DFT results

According to vdW-DF-C09, ordered Cd0.5Zn0.5Se (P6_3mc) (+1.5% isotropic strain within the (0001) plane) has a conduction-band effective mass of 0.08 m_0. According to DFT-PBEsol, ordered CdS0.75Te0.25 (P3m1) has an elastic constant C44 of 12.66 GPa, a Poisson's ratio ν_H in the Hill approximation of 0.372, a speed of sound (longitudinal, polycrystalline) of 3.796 km s⁻¹, a polycrystalline shear wave velocity of 1.716 km s⁻¹ and a Debye characteristic temperature from elastic data of 192.1 K. According to vdW-DF2, Hf2Ba2SiCl5 (Immm) (remark: doubtful: it relaxed to a cell whose proportions differ from the given one's by over 8%) has a formation energy per atom of -1.83 eV/atom. At the GFN1-xTB (tight binding) level, wurtzite boron monophosphide (remark: without LO-TO splitting) shows an ω_max(Γ) of 789 cm-1. Measurements on BP (zinc blende, F-43m) find a highest zone-centre phonon of 794 cm⁻¹ (300 K, Raman scattering). According to PET-MAD-S 1.6 (machine-learned potential), ZrSr2CAs4 (C2/m) has a mean atomic volume of 21.7 Å³ per atom. According to DFT-r2SCAN, FeV7O12F4 (Amm2) has a total magnetic moment per atom of 0.62 Bohr magnetons per atom. According to DFT-r2SCAN, Co2YLiF8 (I422) has a total magnetic moment per atom of 0.00 Bohr magnetons per atom. According to DFT-r2SCAN, MnFe2Pd3Ni6 (Pmm2) has a D(E) averaged from about 0.4 eV below to about 0.4 eV above E_F of 0.557 states/eV per atom, a spin polarization near E_F of -46.32 % and a maximum site-projected spin moment of 3.809 μB. At the DFT (LDA) level, Sc2GaAlO6 (P-6m2) (remark: without LO-TO splitting) shows an ω_max(Γ) of 764 cm-1. According to DFT-PBE, Rb3Cl2Br (P-3m1) has a bulk modulus B of 15 GPa. At the DFT (LDA) level, SrAs2O6 (P-31m) (under 2 GPa) shows a mean atomic volume of 12.0 Å³ per atom. According to DFT-r2SCAN, Bi2Sn2Ni3 (C2/m) (-1% isotropic strain within the (010) plane) has an E(ε) − E(0) of 1.591 meV atom⁻¹ and a mean in-plane stress σ_∥ (positive = tensile) of -1.394 GPa. At the MACE-MPA-0 (machine-learned potential) level, ordered Hf0.4Zr0.2Ti0.4N (R-3m) (under uniaxial strain of +0.75% in the [0001] direction) shows a mean atomic volume of 11.0 Å³ per atom. At the DFT-r2SCAN level, VTi2ZrSi4 (Pmm2) shows a formation energy per atom of -0.46 eV/atom. At the DFT-PBE level, Ti2RhRu (P4/mmm) shows a mean atomic volume of 14.8 Å³ per atom. At the DFT-PBEsol level, barium metagermanate (BaGeO3) (P6_3/mmc) shows a formation energy per atom of -2.26 eV/atom. According to DFT-PBE, ordered Cd0.5Zn0.5Te (I-42d) has a G_Hill of 17.35 GPa, a Young's modulus (Voigt–Reuss–Hill average) of 45.42 GPa, an elastic constant C11 of 54.85 GPa, an elastic constant C12 of 32.53 GPa and an elastic constant C13 of 32.17 GPa. According to TPSS, 6H-SiC (P63mc) (started as P63mc (form 2)) (remark: doubtful: it includes the strain energy of another functional's geometry) has a formation energy per atom of -0.37 eV/atom. When it is measured, the formation enthalpy is -65.2 kJ/mol, or -0.338 eV/atom (6H, 298 K). At the DFT (LDA) level, manganese silicide (MnSi) (P6_3/mmc) (initialized in the wurtzite phase) shows a total magnetic moment per atom of 0.77 Bohr magnetons per atom. As measured, MnSi (cubic B20, P213) has a saturation moment per atom of 0.2 μB (single crystal, SQUID magnetometry). According to DFT-PBE, C16 Zr2Ni (I4/mcm) (-3% uniaxial strain along [100]) has a D(E) averaged from about 0.2 eV below to about 0.2 eV above E_F of 1.075 states/eV per atom, an E(ε) − E(0) of 3.509 meV atom⁻¹ and a uniaxial stress σ (positive in tension) of -1.968 GPa. According to DFT-r2SCAN, an atomically thin sheet of hafnium(IV) telluride (HfTe2) (remark: without LO-TO splitting) has an ω_max(Γ) of 184 cm-1. According to DFT (LDA), Ni3Sn4 (C2/m) (-0.5% uniaxial strain along [001]) has a theoretical E_gap of 0.00 eV. In the lab, unstrained Ni3Sn4 (C2/m) shows a band gap of 0 eV (metallic, no gap). According to DFT (LDA), tricalcium diphosphide (Ca3P2) (P-3m1) (+2% strain along [11-20], no Poisson relaxation) has a conduction-band effective mass of 0.60 m_0. At the DFT-PBEsol level, Co8Mo3Ti (P-4m2) shows a total magnetic moment per atom of 0.33 Bohr magnetons per atom.